Task: estimate the vdW-DF-cx result for ScGaN2 in R-3m (remark: doubtful: it includes the strain energy of another functional's geometry).
Answer: formation energy -1.34 eV/atom

Q: What does r2SCAN meta-GGA give for HfZrCN in P4/mmm, No. 123?
A: The formation energy is -1.56 eV/atom.

Task: estimate the PET-OMAD-S (machine-learned potential) result for HgZnSSe in R3m, No. 160.
Answer: formation energy -0.42 eV/atom

Q: What does BLYP give for NiCuSn in I4mm, No. 107?
A: The formation energy is 0.10 eV/atom.

Task: estimate the r2SCAN+rVV10 result for CdInGaTe4 in I-4 (remark: doubtful: it includes the strain energy of another functional's geometry).
Answer: formation energy -0.45 eV/atom

Q: What does r2SCAN meta-GGA give for MoPt2 in Immm?
A: The formation energy is -0.39 eV/atom.

Q: What does PET-OMAD-S (machine-learned potential) give for MoSiC2 in P-4m2, No. 115?
A: The formation energy is 0.25 eV/atom.

Q: What does DFT (PBEsol) give for ordered LiI0.75Br0.25 in Pm-3m, No. 221?
A: The formation energy is -1.43 eV/atom.

Q: What does DFT (PBEsol) give for Al2NP in P3m1, No. 156?
A: The formation energy is -0.71 eV/atom.

Q: What does DFT (PBE) give for B2NP in P-4m2?
A: The formation energy is -0.29 eV/atom.

Task: estimate the DFT (PBE) result for half-Heusler HfPtGe in F-43m, No. 216 (remark: doubtful: it includes the strain energy of another functional's geometry).
Answer: formation energy -0.98 eV/atom

Task: estimate the r2SCAN+D3(BJ) result for cristobalite-type BAsO4 (remark: doubtful: it includes the strain energy of another functional's geometry).
Answer: formation energy -1.80 eV/atom

Q: What does PET-OMAD-S (machine-learned potential) give for Ta2NbB6 in R-3m, No. 166?
A: The formation energy is -0.75 eV/atom.

Q: What does rSCAN give for wurtzite CdSe in P6_3mc, No. 186?
A: The formation energy is -0.75 eV/atom.
As measured, CdSe (P63mc) has a formation enthalpy of -144.8 kJ/mol, or -0.7504 eV/atom.

Task: estimate the DFT (PBE) result for GaSbBP3 in P3m1.
Answer: formation energy 0.10 eV/atom

Task: estimate the rSCAN result for Al2AsSb in P-4m2.
Answer: formation energy -0.42 eV/atom

Q: What does r2SCAN meta-GGA give for HfTi2C2N in P-3m1, No. 164?
A: The formation energy is -1.35 eV/atom.

Q: What does MACE-MPA-0 (machine-learned potential) give for CaSi2 in I41/amd?
A: The formation energy is -0.36 eV/atom.
As measured, CaSi2 (6-layer polytype, R-3m) has a formation enthalpy of -113.4 kJ/mol (powder, 298 K, Knudsen effusion mass spectrometry and microbalance).

Q: What does r2SCAN meta-GGA give for WMoC in R3m, No. 160?
A: The formation energy is -0.05 eV/atom.

Task: estimate the DFT-LDA result for C49 TiSi2.
Answer: formation energy -0.68 eV/atom
As measured, TiSi2 (orthorhombic, Fddd) has a formation enthalpy of -42.9 kcal/mol.

Task: estimate the r2SCAN meta-GGA result for Ti2InN in P6_3/mmc, No. 194.
Answer: formation energy -1.22 eV/atom

Task: estimate the DFT (PBEsol) result for TiW2N3 in P-6m2, No. 187.
Answer: formation energy -0.89 eV/atom

Task: estimate the DFT (PBEsol) result for ZrTi3N4 in Pm-3m.
Answer: formation energy -1.85 eV/atom

Task: estimate the DFT-LDA result for MoZrTiN3 in I4mm, No. 107 (remark: doubtful: it includes the strain energy of another functional's geometry).
Answer: formation energy -1.60 eV/atom